Computed values

zirconium rhodium boride Zr₂Rh₆B in Fm3̄m / r²SCAN+D3(BJ) / cell volume per atom: 14.1 A^3/atom
Hg₂ZnSeTe₂ in Imm2, external pressure of 3 GPa / PBEsol / cell volume per atom: 28.6 A^3/atom
Ba2BiInS5 in Cmc21 / PBEsol / cell volume per atom: 26.5 A^3/atom [measured: volume 27.36 Å³/atom (293 K, diffraction)]
calcium titanate in R3̄ / PBEsol / cell volume per atom: 11.9 A^3/atom [measured: CaTiO3 (Pnma): volume 11.18 Å³/atom (298 K, diffraction)]
Zn2SeTe in Pmmn / r2SCAN / cell volume per atom: 21.2 A^3/atom
lithium scandium telluride LiScTe₂ in R3̄m / PBEsol / cell volume per atom: 24.9 A^3/atom
niobium monoxide in Pm3̄m / OFR2 / cell volume per atom: 12.3 A^3/atom [measured: volume 12.44 Å³/atom (diffraction)]
scandium indium sulfide ScInS₂ in P6₃/mmc, (0001)-plane biaxial strain: -3% / r2SCAN / cell volume per atom: 21.5 A^3/atom
Ga₂AlN₂P in Imm2 / PBEsol / cell volume per atom: 13.7 A^3/atom
CdHg₃S₃Te in R3m / r2SCAN / cell volume per atom: 28.1 A^3/atom
Rb₂Cd₂F₄BrCl in I4mm, external pressure of 2 GPa / WC / cell volume per atom: 21.0 A^3/atom
In5Ga2P5As2 in R3m, at 3 GPa / HSE06 / cell volume per atom: 23.9 A^3/atom
GeSi4 in I-4m2 / HISS / cell volume per atom: 20.4 A^3/atom
Ir-Cu-Pt-Al compound Ir₂CuPtAl₄ in C222 / LDA / cell volume per atom: 13.5 A^3/atom
Rb2TeS2 in Cmc21, +1% biaxial strain in the (001) plane / PBEsol / cell volume per atom: 31.2 A^3/atom
Sc3Pt2Ga in P4/mmm / MS1 / cell volume per atom: 18.1 A^3/atom